First-principles data

compound  space group  system  expt.  method  result
CaBaF4  P4/mmm, #123  biaxial ε∥ = +2%, (001) plane  -  r²SCAN  lattice constant a 4.154 Å; lattice constant c 5.879 Å; density 4.147 g/cm³; mean distance to the nearest neighbour 2.490 Å; shortest distance from F to its first shell of neighbours 2.462 Å; longest distance from F to its first shell of neighbours 2.938 Å
Ta3Nb3C2N4  Cm  +2% biaxial strain in the (001) plane  -  PBEsol  lattice constant a 12.33 Å; lattice constant b 3.057 Å; lattice constant c 7.429 Å; density 11.49 g/cm³; mean distance to the nearest neighbour 2.180 Å; shortest distance from C to its first shell of neighbours 2.162 Å
rhombohedral bismuth triselenide  -  biaxial ε∥ = +3%, (0001) plane  unstrained Bi2Se3 (R-3m): a = 4.138 Å, density = 7.27 g/cm³ (solid at its melting point)  PBE+D3(BJ)  lattice constant a 4.269 Å; lattice constant c 27.46 Å; density 7.525 g/cm³; mean distance to the nearest neighbour 2.931 Å; shortest distance from Bi to its first shell of neighbours 2.890 Å; longest distance from Bi to its first shell of neighbours 3.093 Å
Al2InScO6  R3, #146  biaxial ε∥ = +1%, (11-20) plane  -  PBEsol  lattice constant a 5.135 Å; lattice constant c 13.39 Å; density 5.089 g/cm³; mean distance to the nearest neighbour 1.927 Å; shortest distance from Sc to its first shell of neighbours 2.056 Å; longest distance from Sc to its first shell of neighbours 2.198 Å
MnP2FeO6  R3  -1.5% biaxial strain in the (0001) plane  -  PBE  lattice constant a 5.539 Å; lattice constant c 17.22 Å; density 2.926 g/cm³; mean distance to the nearest neighbour 1.658 Å; shortest distance from Mn to its first shell of neighbours 2.024 Å; longest distance from Mn to its first shell of neighbours 2.024 Å
SnGe5N8  R-3m, #166  -  -  r²SCAN  lattice constant a 5.903 Å; lattice constant c 14.60 Å; density 6.715 g/cm³; mean distance to the nearest neighbour 1.944 Å
FeCd2AgTe4  Cm, #8  -  -  PBE  lattice constant a 15.05 Å; lattice constant b 4.517 Å; lattice constant c 7.853 Å; density 5.665 g/cm³; mean distance to the nearest neighbour 2.702 Å; β of the conventional cell 99.28 °
Al2RuCo  P4/mmm, #123  uniaxially strained by +1.5% along [001]  -  PBEsol  lattice constant a 2.900 Å; lattice constant c 5.880 Å; density 7.184 g/cm³; mean distance to the nearest neighbour 2.509 Å; shortest distance from Ru to its first shell of neighbours 2.553 Å; longest distance from Ru to its first shell of neighbours 2.553 Å
AlB5N6  Amm2, #38  -  -  rev-vdW-DF2  lattice constant a 6.421 Å; lattice constant b 2.594 Å; lattice constant c 13.77 Å; density 2.390 g/cm³; mean distance to the nearest neighbour 1.477 Å; shortest distance from B to its first shell of neighbours 1.379 Å
KNaH2Te2  Pm  +3.6% uniaxial strain along [010]  -  PBE  lattice constant a 4.585 Å; lattice constant b 5.615 Å; lattice constant c 6.970 Å; density 2.991 g/cm³; mean distance to the nearest neighbour 2.170 Å; shortest distance from Na to its first shell of neighbours 3.249 Å
FeNi  Pmmn, #59  -  FeNi (tetrataenite, P4/mmm): density = 8.28 g/cm³  PBEsol  lattice constant a 2.503 Å; lattice constant b 3.407 Å; lattice constant c 5.074 Å; density 8.791 g/cm³; mean distance to the nearest neighbour 2.435 Å
InSc4N5  R-3m, #166  -  -  PBE  lattice constant a 3.231 Å; lattice constant c 39.28 Å; density 5.117 g/cm³; mean distance to the nearest neighbour 2.268 Å; shortest distance from N to its first shell of neighbours 2.246 Å; longest distance from N to its first shell of neighbours 2.328 Å
CdNi2Nd2  P4/mbm, #127  -  a = 7.509, c = 3.783 Å (diffraction)  PBE  lattice constant a 7.478 Å; lattice constant c 3.869 Å
RuCaO2Se  P4/mmm, #123  pressurized to 10 GPa  -  PBE  lattice constant a 3.853 Å; lattice constant c 5.032 Å; density 5.603 g/cm³; mean distance to the nearest neighbour 2.204 Å; shortest distance from Se to its first shell of neighbours 2.516 Å; longest distance from Se to its first shell of neighbours 2.725 Å
SnMg2GeO6  Cm, #8  biaxial ε∥ = -1.5%, (100) plane  -  PBEsol  lattice constant a 12.97 Å; lattice constant b 3.101 Å; lattice constant c 5.905 Å; density 4.786 g/cm³; mean distance to the nearest neighbour 1.865 Å; shortest distance from Ge to its first shell of neighbours 1.713 Å
Mo2S3Te  P3m1  -  -  r2SCAN+D3(BJ)  lattice constant a 3.254 Å; lattice constant c 12.75 Å; density 5.902 g/cm³; mean distance to the nearest neighbour 2.460 Å; shortest distance from Mo to its first shell of neighbours 2.401 Å; longest distance from Mo to its first shell of neighbours 2.696 Å
β-zinc pyrovanadate  C2/m, #12  -  -  r²SCAN  lattice constant a 6.503 Å; lattice constant b 8.494 Å; lattice constant c 4.987 Å; density 4.293 g/cm³; mean distance to the nearest neighbour 1.768 Å; β of the conventional cell 104.6 °
Al3GaZn2O8  Cm, #8  biaxial ε∥ = -4.5%, (010) plane  -  LDA  lattice constant a 16.19 Å; lattice constant b 3.232 Å; lattice constant c 5.071 Å; density 5.153 g/cm³; mean distance to the nearest neighbour 1.844 Å; shortest distance from Ga to its first shell of neighbours 1.811 Å
HgCd2Te3  I-4m2, #119  biaxial ε∥ = -1.6%, (001) plane  -  PBEsol  lattice constant a 4.537 Å; lattice constant c 19.82 Å; density 6.579 g/cm³; mean distance to the nearest neighbour 2.804 Å; shortest distance from Hg to its first shell of neighbours 2.811 Å; longest distance from Hg to its first shell of neighbours 2.811 Å
W2NbCN2  P-6m2, #187  biaxial ε∥ = -0.8%, (0001) plane  -  PBEsol  lattice constant a 2.875 Å; lattice constant c 8.547 Å; density 13.59 g/cm³; mean distance to the nearest neighbour 2.179 Å; shortest distance from W to its first shell of neighbours 2.170 Å; longest distance from W to its first shell of neighbours 2.175 Å
CrSr3N3  P63/m, #176  uniaxially strained by +2% along [0001]  unstrained CrSr3N3 (P63/m): a = 7.724, c = 5.249 Å (single crystal, single-crystal X-ray diffraction)  PBE  lattice constant a 7.767 Å; lattice constant c 5.357 Å; density 4.235 g/cm³; mean distance to the nearest neighbour 2.148 Å; shortest distance from N to its first shell of neighbours 1.728 Å; longest distance from N to its first shell of neighbours 1.728 Å
GeSn2N4  I-42d, #122  pressurized to 16 GPa  -  PBE  lattice constant a 7.123 Å; lattice constant c 6.557 Å; density 7.309 g/cm³; mean distance to the nearest neighbour 1.916 Å; shortest distance from Sn to its first shell of neighbours 2.066 Å; longest distance from Sn to its first shell of neighbours 2.120 Å
Ga3InSe3S  P3m1, #156  biaxial ε∥ = +2%, (0001) plane  -  PBE+D3(BJ)  lattice constant a 3.863 Å; lattice constant c 15.77 Å; density 4.831 g/cm³; mean distance to the nearest neighbour 2.507 Å; shortest distance from In to its first shell of neighbours 2.621 Å; longest distance from In to its first shell of neighbours 2.623 Å
Ga2In4P3As3  Cm, #8  biaxial ε∥ = -1%, (001) plane  -  PBEsol  lattice constant a 17.86 Å; lattice constant b 4.086 Å; lattice constant c 8.278 Å; density 5.172 g/cm³; mean distance to the nearest neighbour 2.483 Å; shortest distance from In to its first shell of neighbours 2.521 Å